MgHfPd$_{2}$ intermetallic (Fm$\bar{3}$m), +1% biaxial strain in the (111) plane; hybrid DFT (HSE06); lowest Γ-point phonon frequency excluding acoustic modes (imaginary reported as negative) 89.55 cm⁻¹
cubic CeO$_{2}$; DFT (r2SCAN); cell length a 5.437 Å; density ρ 7.112 g cm⁻³; mean NN distance 2.354 Å; minimum distance from O to its nearest neighbors 2.354 Å; longest O–neighbour distance in the first coordination sphere 2.354 Å [experiment: a = 5.41 Å (fluorite, X-ray diffraction), density 7.132 g/cm³ (296 K)]
barium strontium gold germanide (BaSrAuGe) (R3m), on the lattice of BaSrCuGe; hybrid DFT (HSE06); electronic density of states near the Fermi level (within about 0.2 eV) 0.586 states/eV per atom; Fermi velocity averaged over the Fermi surface 3.887 10⁵ m/s
calcium cadmium zinc selenide (CaCd$_{2}$ZnSe$_{4}$) (R3m); WC; E$_{form}$ -0.8 eV atom⁻¹
barium strontium cadmium oxide (BaSr$_{2}$Cd$_{2}$O$_{5}$) (C2/m); DFT (r2SCAN) (remark: without LO-TO splitting); top zone-centre optical mode 432 cm⁻¹
lithium copper oxide (LiCu$_{3}$O$_{2}$) (P2); DFT (PBEsol); directional harmonic mean hole mass ⟨1/m$_{h}$*⟩⁻¹ 0.578 mₑ; G$_{VRH}$ 9.86 GPa; VRH-averaged elastic modulus E 28.54 GPa; VRH Poisson's ratio 0.447; longitudinal acoustic velocity (polycrystalline average) 4.470 km/s
MgZrAuPd (F-43m); hybrid DFT (HSE06); lowest Γ-point phonon frequency excluding acoustic modes (imaginary reported as negative) 57.76 cm⁻¹
Cs$_{2}$SSb$_{2}$SeTe$_{2}$ (P1); PET-OMAD-S (machine-learned potential) (remark: without LO-TO splitting); top zone-centre optical mode 330 cm⁻¹
Ga3Al2As2Sb3 (R3m); SevenNet-0 (machine-learned potential); E$_{form}$ -0.3 eV atom⁻¹
CrTiWN3 (P3m1); DFT (r2SCAN); lowest Γ-point phonon frequency excluding acoustic modes (imaginary reported as negative) 146.6 cm⁻¹
O$_{6}$SSb$_{2}$ (C2/c), -0.75% biaxial strain in the (010) plane; hybrid DFT (HSE06); computed smallest direct gap 4.521 eV
Al$_{2}$As$_{3}$In$_{4}$Sb$_{3}$ (P3m1), on the lattice of In4Ga2As3Sb3; DFT (r2SCAN); lowest Γ-point phonon frequency excluding acoustic modes (imaginary reported as negative) 26.39 cm⁻¹
KAlS2 (P-4m2); DFT (r2SCAN); electron effective mass m* 0.35 mₑ
hafnium tin oxide (Hf$_{3}$SnO$_{8}$) (P$\bar{4}$3m); DFT (r2SCAN); computed smallest direct gap 4.750 eV
spinel Al$_{2}$CdO$_{4}$; MS1; computed energy gap 3.2 eV
WOBr3 (C2/m), +2% uniaxial strain along [100], other dimensions held; rVV10 (remark: without LO-TO splitting); top zone-centre optical mode 540 cm⁻¹
Al$_{3}$AsSb$_{2}$ (P6$_{3}$mc); DFT (r2SCAN) (remark: without LO-TO splitting); top zone-centre optical mode 367 cm⁻¹
L12 CrPd3 (Pm-3m), +2.25% shear strain between [110] and [001]; DFT (PBEsol) (remark: not the ground state); net magnetization 0.6 μB/atom
K3Ta2PO9 (P-3m1); DFT (PBEsol); compression modulus 211 GPa
SeTaTe$_{3}$Zr (P3m1), -0.5% biaxial strain in the (0001) plane; rVV10; lowest Γ-point phonon frequency excluding acoustic modes (imaginary reported as negative) 23.72 cm⁻¹
PbSSeSn (P2/m), -0.5% uniaxial strain along [100]; DFT-LDA; strain energy E$_{s}$ 0.126 meV per atom; uniaxial stress (+ tensile, − compressive) -0.313 GPa
Pt$_{2}$CuGa intermetallic (Pmmm); DFT (r2SCAN); E$_{form}$ -0.5 eV atom⁻¹
NbMo$_{5}$Pt$_{2}$ intermetallic (P$\bar{4}$m2); DFT (r2SCAN); electronic density of states near the Fermi level (within about 0.2 eV) 1.092 states/eV per atom
In3Al2NAs4 (R3m); DFT (r2SCAN); cell volume per atom 23 Å³ per atom
LaY$_{2}$Cd intermetallic (Pmm2), on the lattice of LaY2In; HISS+SOC; electronic density of states near the Fermi level (within about 0.2 eV) 0.930 states/eV per atom; Fermi velocity averaged over the Fermi surface 2.478 10⁵ m/s
manganese cadmium selenide (MnCd$_{3}$Se$_{4}$) (P$\bar{4}$2m); DFT (r2SCAN); density ρ 5.269 g cm⁻³; mean NN distance 2.586 Å; cell length a 6.066 Å; lattice parameter c 6.065 Å; ⟨d⟩ from the Cd site to its 4 NNs 2.655 Å
Ni$_{2}$Cu$_{2}$InSn intermetallic (I4mm); MACE-MPA-0 (machine-learned potential); cell volume per atom 15 Å³ per atom
beryllium mercury telluride (BeHg$_{2}$Te$_{3}$) (P3m1); DFT (r2SCAN) (remark: doubtful: the gap is so narrow that the bands may be inverted); directional harmonic mean hole mass ⟨1/m$_{h}$*⟩⁻¹ 0.078 mₑ
bcc F$_{6}$S; HSE06+D3 (remark: doubtful: two programs disagree under rev-vdW-DF2); cell length a 5.768 Å [experiment: a = 5.89 Å (190 K, neutron powder diffraction)]
Pt$_{5}$In intermetallic (P$\bar{6}$2m), +0.8% biaxial strain in the (0001) plane; PET-OMat-S (machine-learned potential); strain energy E$_{s}$ 1.862 meV per atom; average in-plane normal stress (+ tensile, − compressive) 2.349 GPa
wurtzite BeO; WC; E$_{form}$ -2.8 eV atom⁻¹ [experiment: formation enthalpy -610 kJ/mol, or -3.16 eV/atom (298 K)]
D022 VAl3 (I4/mmm); DFT-LDA; electronic density of states near the Fermi level (within about 0.2 eV) 0.248 states/eV per atom; Fermi velocity averaged over the Fermi surface 2.015 10⁵ m/s